Calculated properties

When double perovskite lanthanum magnesium titanate is calculated with r2SCAN, the V/N is 12.2 A^3/atom. Experimentally, La2MgTiO6 (P21/c) has a volume of 12.10 Å³/atom (diffraction).
We ran r2SCAN on orthorhombic ordered Sr₁.₅Ca₀.₅Bi in Immm, no. 71 and found that its V/N is 38.0 A^3/atom.
When cubic LuIr₃B in Pm3̄m, no. 221 is calculated with r2SCAN, the V/N is 14.5 A^3/atom.
When orthorhombic La₂OsC₂ in Pnma, no. 62 is calculated with r2SCAN, the V/N is 18.8 A^3/atom.
We ran r²SCAN+D3 on tetragonal MgF₂·4H₂O in I4/m, no. 87 and found that its V/N is 8.4 A^3/atom.
We ran r2SCAN on orthorhombic Ba₆NiHgSn in Immm, no. 71 and found that its V/N is 42.1 A^3/atom.
When orthorhombic SiHClF₂ in Cmc2₁, no. 36 is calculated with optB86b-vdW, the V/N is 18.4 A^3/atom.
When orthorhombic Cs₃TlPb₄ in Pmmn, no. 59 is calculated with r2SCAN, the V/N is 50.1 A^3/atom.
We ran PBE on half-Heusler ZrNiGe in F-43m and found that its V/N is 17.1 A^3/atom.
When orthorhombic MnCo₂B₃ in Pnma, no. 62 is calculated with r2SCAN, the V/N is 7.9 A^3/atom.
When Ba2Rh3CuP4 in C222 is calculated with r2SCAN, the V/N is 19.8 A^3/atom.
When lanarkite-type lead oxymolybdate is calculated with r2SCAN, the V/N is 17.5 A^3/atom. When Pb2MoO5 (C2/m) is measured, the volume is 17.19 Å³/atom (293 K, diffraction).